With r2SCAN, we obtain for a neutral zinc-site vacancy (site 2 of 5) in La₂Zn₇Ga [P4̄m2, no. 115] (30-atom host supercell) a density of electronic states g(E) within roughly 0.4 eV on either side of the Fermi level of 0.552 states/eV per atom.
Calculations on Ga₅Al₂N₅AsP [Cm, no. 8] with PET-MAD-S 1.6 (machine-learned potential) yield an atomic volume of 13.5 Å3/atom.
With evGW@r2SCAN, we obtain for Ag₃AsO₄ [P1̄, no. 2] a theoretical largest E_g near the Fermi energy of 1.712 eV and a theoretical E_LUMO − E_HOMO of 1.712 eV. Measurements on Ag3AsO4 (P-43n) find a band gap of 1.55 eV (powder, diffuse reflectance).
With HSE06, we obtain for Sc₃Co₂RhPt₆ [C2/m, no. 12] a total magnetic moment per atom of 0.42 μB per atom.
Calculations on RbSb₂ [C2/m, no. 12] with r2SCAN yield an atomic volume of 41.5 Å3/atom.
With PBEsol, we obtain for Co₂Al [Cmmm, no. 65] a heat of formation of -0.33 eV atom⁻¹.
Calculations on Ta substituting for Zr (next to 4 Hf, 4 Zn and 4 Zr) in HfZr4Zn3 [P4/mmm] (1 in 16) with N12 (remark: doubtful: it includes the strain energy of another functional's geometry) yield a substitutional energy of 0.80 eV.
With WC, we obtain for the (001) surface of Mg2Au9 [C2/m] (12.4 Å film) a density of electronic states g(E) within roughly 0.2 eV on either side of the Fermi level of 0.293 states/eV per atom.